When orthorhombic PtSi in Pnma, #62 is calculated with DFT (PBEsol), the density is 12.44 g/cm³, the mean distance to the nearest neighbour is 2.422 Å, the lattice constant a is 5.573 Å, the lattice constant b is 3.608 Å, the lattice constant c is 5.925 Å and the mean distance from Pt to its 10 nearest neighbours is 2.665 Å. Experimentally, it has a density of 12.4 g/cm³ (MnP type) and a = 5.577 Å (diffraction, on the paper's own axes).

We ran DFT (PBE) on orthorhombic Al$_{2}$GaInN$_{4}$ in #17 (2/2 superlattice) and found that its density is 5.047 g/cm³, its mean distance to the nearest neighbour is 1.952 Å, its lattice constant a is 4.605 Å, its lattice constant b is 9.143 Å, its lattice constant c is 4.603 Å and its mean distance from Ga to its 4 nearest neighbours is 2.003 Å.

We ran DFT (PBEsol) on rhombohedral K1 Li1 Nb1 O6 Ta1 in R3, #146 (superlattice with 1/1 periodicity) and found that its density is 5.556 g/cm³, its mean distance to the nearest neighbour is 1.993 Å, its lattice constant a is 5.558 Å, its lattice constant c is 13.94 Å, its mean distance from Nb to its 3 nearest neighbours is 1.886 Å and its mean distance from Ta to its 3 nearest neighbours is 1.911 Å.

When orthorhombic Mo1 Nb2 S2 Se6 W1 in Pmm2, #25 (superlattice with 1/1 periodicity) is calculated with r²SCAN+rVV10, the density is 6.678 g/cm³, the mean distance to the nearest neighbour is 2.502 Å, the lattice constant a is 3.360 Å, the lattice constant b is 12.78 Å, the lattice constant c is 5.813 Å and the mean distance from W to its 6 nearest neighbours is 2.502 Å.